[r2SCAN+rVV10] Rb2PdI5 [Cmmm, No. 65]: ΔHf = -0.95 eV per atom
[r2SCAN+rVV10] Tm2Te3 [R-3m, No. 166], no spin: volume = 33.1 Å³/atom
[r2SCAN] RaSr2TeO6 [R3m, No. 160]: crystallographic density Dx = 6.52 g/cm^3, energy above the lowest-energy combination of other phases = 58 meV/atom, cohesive energy (E_coh) = 4.91 eV per atom
[r2SCAN] RhO(OH) [P21/m, No. 11]: volume = 9.4 Å³/atom
[r2SCAN+rVV10] GdBO3 [P21/m]: volume = 11.4 Å³/atom [lab value: GdBO3 (P63/mmc): volume 12.60 Å³/atom (diffraction)]
[r2SCAN+rVV10] Cs2RbCaCl5 [I4/mcm, No. 140]: magnetic moment = 0.00 μB per atom
[HSE06] IrTeI [P3m1, No. 156]: computed band gap = 1.48 eV
[r2SCAN] Ag3SCl [R3, No. 146]: crystallographic density Dx = 6.01 g/cm^3, energy above the lowest-energy combination of other phases = 17 meV/atom, cohesive energy (E_coh) = 2.89 eV per atom